r2SCAN+rVV10 gives orthorhombic ordered Ra₂Ge₀.₅Si₀.₅S₄ in #26 an atomic volume of 27.8 A^3/atom.

r2SCAN gives cubic PtBe₄Al in #216 a bulk elastic modulus of 166 GPa.

a search for hops corrected in HSE06 (with a learned potential, which alone relaxed some or all structures) gives La3Ga5HfO14 in P321 (ion: H, by: interstitial, directions: 3) a HSE06-calculated migration energy Em for 3D diffusion of H_i of 0.662 eV.

r2SCAN+rVV10 gives rhombohedral Bi₂AsS in #166 a ρ of 8.45 g/cc, an E_hull (compound itself excluded from the hull) of 130 meV/atom, a cohesive energy of 2.89 eV atom⁻¹ and a density of states at the Fermi level of 0.46 per eV per atom.

r2SCAN+D4 gives orthorhombic Ta₃SiTe₆ in #62 a bulk elastic modulus of 37 GPa.

r2SCAN gives orthorhombic EuLu₂O₄ in #62 a ρ of 9.77 g/cc, an E_hull (compound itself excluded from the hull) of -1 meV/atom and a cohesive energy of 6.80 eV atom⁻¹.

r2SCAN+rVV10 gives the (120) face of orthorhombic Ga₃SiCN₃ in #31 (against: CdTe) an ionization potential (semilocal DFT) of 5.72 eV and a semilocal EA of 3.03 eV.

r2SCAN+rVV10, averaged at 300 K gives orthorhombic Rb₂SnO₂S in #63 an avg. mh* of 2.47 m₀.

an optimally tuned hybrid with spin-orbit coupling gives orthorhombic Ba₂CdAs₂ in #36 a computed bandgap energy of 1.08 eV.

r2SCAN predicts that tetragonal ordered AgIn₀.₅Al₀.₅Se₂ in #82 has a formation energy of -0.64 eV atom⁻¹.

r2SCAN+rVV10 predicts that monoclinic Pb₂O₃ in #14 has a ρ of 10.01 g/cc, an E_hull (compound itself excluded from the hull) of -5 meV/atom and a cohesive energy of 4.10 eV atom⁻¹. Measurements on it find a density of 9.95 g/cm³ (monoclinic).

an optimally tuned hybrid predicts that B₂O₃-II has a computed bandgap energy of 12.68 eV. In experiments on B2O3 (phase not stated), the band gap is 9.0 eV.

r2SCAN predicts that Nb₄SiC₃ MAX phase has an atomic volume of 12.6 A^3/atom.

r2SCAN gives Y11Ir4Tl9 in Cmmm a formation energy of -0.63 eV atom⁻¹.

r2SCAN gives the (102) face of tetragonal Ag₂GaBS₄ in #82 a surface formation energy of 0.42 J m-2.

r2SCAN gives orthorhombic BaNi₁₀P₆ in #62 an atomic volume of 13.2 A^3/atom.

r2SCAN+rVV10 predicts that orthorhombic Zn₂GaO₂N in #36 has a formation energy of -1.34 eV atom⁻¹.

G₀W₀@r2SCAN (with r2SCAN's spin-orbit coupling added) predicts that BaGe2P2 in P42mc has a computed G0W0+SOC direct band gap of 1.42 eV and a computed energy difference between the lowest direct and fundamental quasiparticle gaps (G₀W₀ including spin–orbit coupling) of 0.10 eV.

r2SCAN+rVV10 predicts that a neutral vacancy on the Cd sublattice in monoclinic Cd₃Se₂S in #9 has a change in total cell magnetization due to one vacancy of 0.00 μ_B.

r2SCAN predicts that Ba2V2O5 in P4/mmm has a net magnetization of 0.00 μB/atom.

HSE06 gives Sb4Te3S3 in Cm a computed minimum direct band gap of 0.36 eV and a computed fundamental gap including spin–orbit effects of 0.16 eV.

HSE06+D3 predicts that orthorhombic TbTeI in #59 (remark: 4f levels left out) has a computed bandgap energy of 1.85 eV.

r2SCAN gives tetragonal SrPd₂Ga₂ in #129 a formation energy of -0.75 eV atom⁻¹.

the study of doping limits (r2SCAN, against HSE06's band edges) gives monoclinic MgTeO₄ in #13 a p-type pinning energy relative to the VBM of 1.34 eV and an E_CBM − E_pin for n-type doping of -0.57 eV.

r2SCAN predicts that orthorhombic MoNiP in #62 has a net magnetization of 0.00 μB/atom.

r2SCAN+rVV10, for its lowest face gives tetragonal K₂SrNb₂O₇ in #139 a surface formation energy per unit area of 0.34 J m-2 and an ionisation potential (IP) of the facet of 4.21 eV.

HSE06 gives tetragonal AgAlTe₂ in #122 a net magnetization of 0.00 μB/atom.

r2SCAN predicts that triclinic K₂Si₄O₉ in #2 has an atomic volume of 15.8 A^3/atom. As measured, K2Si4O9 (P63/m) has a volume of 12.00 Å³/atom (diffraction).

r2SCAN predicts that the (110) face of tetragonal Ta₁₁V₄ in #136 has a surface formation energy of 2.84 J m-2.

r2SCAN predicts that monoclinic Hf₇SiO₁₆ in #7 has a formation energy of -3.61 eV atom⁻¹.

HSE06, of the electrons alone, at long wavelengths predicts that BaSrMgTeO6 in F-43m has a birefringence δ of 0.000 and an index of refraction (n) of 1.865.

r2SCAN predicts that orthorhombic Rh₃Te₂ in #63 has a shear modulus of elasticity of 56 GPa and an E of 150 GPa.